Task: estimate the DFT-PBEsol result for Hf3NbN4 [I4/mmm].
Answer: DOS near EF (about ±0.2 eV) 0.368 states/eV per atom, G_Hill 164.0 GPa, Young's modulus (Voigt–Reuss–Hill average) 414.9 GPa, elastic constant C11 659.0 GPa, elastic constant C12 111.8 GPa and elastic constant C13 112.2 GPa

Q: What does DFT-HSE06 give for BaGe2PtSb [Fmm2]?
A: The calculated band-gap energy is 0.0 eV.

Task: estimate the RPA@r2SCAN result for CuMg2Zr [P4/mmm] (remark: doubtful: it includes the strain energy of another functional's geometry).
Answer: formation energy 0.0 eV/atom

Task: estimate the HSE03 result for Pb3HgTe4 [Pm].
Answer: calculated Eg^dir 1.223 eV

Q: What does PET-OMat-S (machine-learned potential) give for MnCu2SiS4 [Pmn21]?
A: The formation energy is -0.5 eV/atom.

Q: What does rMS-RPBEl give for Ag2SrY [Fm-3m] (lattice fixed to that of SrMg2Y)?
A: The DOS near EF (about ±0.2 eV) is 0.932 states/eV per atom and the mean Fermi velocity ⟨vF⟩ is 4.849 10⁵ m/s.

Task: estimate the GLLB-SC result for BiKMg [P4/nmm] (at 8 gigapascals).
Answer: calculated band-gap energy 2.5 eV
When BiKMg (P4/nmm) at ambient pressure is measured, the band gap is 0.02 eV (single crystal, 5.2 K, scanning tunnelling spectroscopy).

Q: What does MACE-MPA-0+D3(BJ) (machine-learned potential) give for AlCOY [P63mc]?
A: The lowest ω_opt(Γ) (< 0 if imaginary) is 97.02 1/cm.

Q: What does HSE06+D3(BJ) give for Ti2Sn3S10 [P-3m1]?
A: The calculated Eg^dir is 1.340 eV, the directionally averaged hole effective mass (harmonic mean) is 0.838 mₑ, the G_Hill is 30.52 GPa, the Young's modulus (Voigt–Reuss–Hill average) is 74.93 GPa, the elastic constant C11 is 155.8 GPa and the elastic constant C12 is 36.28 GPa.

Task: estimate the DFT-HSE06 result for Mg2CdZnTe4 [Cm] (+1.5% uniaxial strain along [010], other dimensions held).
Answer: calculated band-gap energy 2.3 eV

Task: estimate the AFQMC result for gallium arsenate [Cmmm].
Answer: cohesive energy (E_coh) 4.502 eV/atom

Task: estimate the DFT-HSE06 result for tungsten diboride [Pmmn].
Answer: formation energy -0.4 eV/atom